Simulation summary

At the r2SCAN level, K₂GaScO₄ (#10) shows a formation energy of -2.43 eV/atom.
According to HSE06+BSE, MnAlF₅ (#71) ((100) biaxial strain, ε = +0.8%) has a binding energy of the lowest direct exciton of 2.345 eV and a refractive index at 589 nm with excitons of 1.404.
At the SevenNet-0 (machine-learned potential) level, CaMgPt₂Al (#119) shows a bulk modulus of 100 GPa.
At the PET-OMAD-S (machine-learned potential) level, Zr3Al (P63/mmc) shows a volume of 20.4 Å³/atom. In the lab, Zr3Al (Pm-3m) shows a volume of 21.18 Å³/atom (diffraction).
At the SevenNet-l3i5 (machine-learned potential) level, Na₃PS₃ (#160) shows a lowest optical phonon at the zone centre (negative if imaginary) of 57.43 cm⁻¹.
According to PBEsol, Ta₂Pd (#69) has a density of states within about 0.2 eV of the Fermi level of 0.751 states/eV per atom, a mean Fermi velocity of 4.629 10⁵ m/s, a shear modulus (Hill average) of 67.07 GPa, a Young's modulus (Hill average) of 182.6 GPa, a Poisson's ratio (Hill average) of 0.361 and a longitudinal speed of sound in a polycrystal of 4.425 km/s.
According to PBEsol, Hf2RuCu (Fm-3m) (+1.6% uniaxial strain along [110], other dimensions held) has a density of states within about 0.2 eV of the Fermi level of 0.742 states/eV per atom, a mean Fermi velocity of 3.760 10⁵ m/s, an energy relative to the unstrained cell of 3.242 meV/atom and a uniaxial stress, positive in tension of 3.843 GPa.
According to PET-OMat-S (machine-learned potential), Hf₂ZrAl₃ (#65) has a shear modulus (Hill average) of 53.51 GPa, a Young's modulus (Hill average) of 137.1 GPa, a Poisson's ratio (Hill average) of 0.281, a longitudinal speed of sound in a polycrystal of 4.774 km/s, a transverse speed of sound in a polycrystal of 2.633 km/s and an elastic Debye temperature of 327.5 K.
According to BEEF-vdW, Zn₄SSe₂Te (#121) (uniaxial strain ε = -3% along [001]) has an energy relative to the unstrained cell of 3.300 meV/atom and a uniaxial stress, positive in tension of -1.222 GPa.
At the WC level, LaAgO (P4/nmm) shows a volume of 20.5 Å³/atom.
At the MACE-MPA-0 (machine-learned potential) level, Sn3Ge3Si2 (P3m1) (remark: without LO-TO splitting) shows a highest zone-center phonon of 361 cm-1.
At the MACE-MPA-0 (machine-learned potential) level, MnRuAs₄ (#10) shows a formation energy of -0.29 eV/atom.
At the PET-OMat-S (machine-learned potential) level, Pt5GaP (P4/mmm) shows a lowest optical phonon at the zone centre (negative if imaginary) of 52.19 cm⁻¹.
At the AM05 level, Al₂PBi (#122) shows a theoretical band gap of 0.89 eV.
At the r2SCAN level, Ga₅AgS₈ (#216) shows a volume of 19.3 Å³/atom.
According to HSE06, KNbF₆ (#225) has a theoretical smallest direct gap of 7.846 eV.
At the HISS level, CuGe2As3 (Cc) shows a theoretical band gap of 0.48 eV.
According to SevenNet-0 (machine-learned potential), Ba₄O₃F (#221) has a bulk modulus of 57 GPa.
According to TPSS, FeNbO₄ (#30) (remark: not the ground state) has a magnetic moment of 0.83 μB/atom.
According to HISS, Zr₅MoSi₄ (#83) has a volume of 17.7 Å³/atom.
At the r²SCAN+D3(BJ) level, InSbSeTe₂ (#12) shows a volume of 30.4 Å³/atom.
According to PBEsol, BaMg₄Ga₂Si (#123) has a volume of 23.4 Å³/atom.
At the r2SCAN level, Sc₂SbSe (#166) shows a density of states within about 0.2 eV of the Fermi level of 0.479 states/eV per atom, a mean Fermi velocity of 4.957 10⁵ m/s, a Drude plasma energy (mean over directions) of 4.122 eV, a Drude plasma energy (in the basal plane) of 4.191 eV, a Drude plasma energy (along c) of 3.981 eV and a resistivity times mean free path, ρλ (mean over directions) of 16.40 10⁻¹⁶ Ω m².
At the HSE06 level, KC₂O₂ (#12) (lattice fixed to that of RbC₂O₂) shows a theoretical smallest direct gap of 4.386 eV.